formula; symmetry; system; functional; remark; result; experiment
orthorhombic ordered Zn0.5Cd0.5Se; Pmc21, No. 26; -; DFT (r2SCAN); -; formation energy -0.79 eV per atom; -
hexagonal SrAuP; P-6m2, No. 187; -; DFT (PBEsol); -; bulk modulus 74 GPa; -
Cs2CaTe2; Ibam; -; DFT (PBEsol); -; formation energy -1.25 eV per atom; -
orthorhombic Sr2MgSb2; Cmc21, No. 36; -0.8% uniaxial strain along [001]; hybrid DFT (HSE06); -; "calculated smallest direct gap 1.632 eV; energy relative to the unstrained cell 0.184 meV/atom; uniaxial stress, positive in tension -0.213 GPa"; -
Ba2Cd3AgGe4; C222; -; DFT (PBEsol); -; formation energy -0.41 eV per atom; -
rhombohedral Hf2V3Pt; R-3m, No. 166; -1.5% uniaxial strain along [0001]; DFT (r2SCAN); -; calculated band gap 0.00 eV; -
triclinic ordered Cs0.25Rb0.75HSe; P1, No. 1; -3% uniaxial strain along [100], other dimensions held; DD-RSH-CAM; -; calculated smallest direct gap 5.221 eV; -
tetragonal MgSc2GeN4; I-42m, No. 121; -; DFT (PBEsol); -; "lowest optical phonon at the zone centre (negative if imaginary) 225.9 cm⁻¹; mean electronic relative permittivity 6.031; long-wavelength refractive index (mean over directions) 2.456; birefringence (extraordinary less ordinary index) 0.029"; -
hexagonal Ta4Mo3; P6/mmm, No. 191; on the lattice of Ta4Cr3; DFT (r2SCAN); without LO-TO splitting; highest zone-center phonon 419 cm⁻¹; -
rhombohedral K2InBiCl6; R3, No. 146; +3.38% shear strain between [11-20] and [0001]; DFT (r2SCAN); -; static dielectric constant 18.4; -
trigonal HfPt2Se5Te; P3m1, No. 156; -1.6% biaxial strain in the (0001) plane; rVV10; -; lowest optical phonon at the zone centre (negative if imaginary) 20.35 cm⁻¹; -
monoclinic Ag2ZnSiO4; Pc, No. 7; +3% biaxial strain in the (001) plane, other dimensions held; PET-MAD-S 1.6 (machine-learned potential); -; lowest optical phonon at the zone centre (negative if imaginary) 41.86 cm⁻¹; -
monoclinic nickel monosilicide (NiSi); C2/m, No. 12; -; vdW-DF-cx; -; volume 12.5 Å³ per atom; NiSi (Pnma): volume 12.10 Å³/atom (diffraction)
orthorhombic Ru7Rh; Cmm2, No. 35; -; TM; -; calculated band gap 0.00 eV; -
hexagonal MgCuLa; P-62m, No. 189; -; optB86b-vdW; -; density of states within about 0.2 eV of the Fermi level 0.859 states/eV per atom; -
cubic MnFeNiGa; F-43m, No. 216; -; MACE-MPA-0 (machine-learned potential); without LO-TO splitting; highest zone-center phonon 234 cm⁻¹; -
trigonal La2Ag2SiAl; P3m1, No. 156; -; PET-OMat-S (machine-learned potential); -; volume 24.7 Å³ per atom; -
trigonal CaMn2O8; P-3m1, No. 164; -; r²SCAN+rVV10; -; formation energy -1.65 eV per atom; -
monoclinic K2Cd2SSe2; C2/m, No. 12; -; optB88-vdW; -; volume 29.8 Å³ per atom; -
orthorhombic RbCuO2; Cmcm, No. 63; -; DFT (r2SCAN); -; volume 19.4 Å³ per atom; volume 19.50 Å³/atom (diffraction)
tetragonal HfNbMo2; P4/mmm, No. 123; -; WC; -; "density of states within about 0.2 eV of the Fermi level 1.108 states/eV per atom; mean Fermi velocity 4.725 10⁵ m/s"; -
tetragonal ordered Mg0.2Cd0.8Se; I-4, No. 82; -; DFT-LDA; doubtful: the result may owe much to the strain of another method's geometry; calculated smallest direct gap 0.684 eV; -
K3LuBrCl5; P1; -; hybrid DFT (HSE06); doubtful; hole mass (harmonic mean over directions) 3.993 m_e; -
rhombohedral ZnAl2SnO6; R3, No. 146; -; hybrid DFT (HSE06); -; calculated smallest direct gap 4.576 eV; -